Computed values

Calculations on BaMg2Pb2 [P4/nmm] with DFT (r2SCAN) yield a flat-surface solar absorptance of 46 %, a −ε′/ε″ (532 nm) of 0.00, a reflectance at 532 nm of 54 % and a daylight transmittance at a film thickness of 10 nm of 19 %.
With an independent-particle absorption spectrum (r2SCAN, shifted to HSE06's gap), we obtain for RbCuO [Cmcm] (remark: by direct transitions alone, 0.07 eV above the indirect gap) a photon energy at which the absorption coefficient reaches 1 μm⁻¹ of 2.40 eV.
With DFT (r2SCAN), we obtain for ScPO4 [Cmcm] a volume per atom of 10.6 Å3/atom. In the lab, ScPO4 (I41/amd) shows a volume of 10.50 Å³/atom (diffraction).
With DFT (r2SCAN), we obtain for CaPt3O4 [Pm-3n] an rms group velocity of electrons at the Fermi energy of 3.50 10⁵ m/s.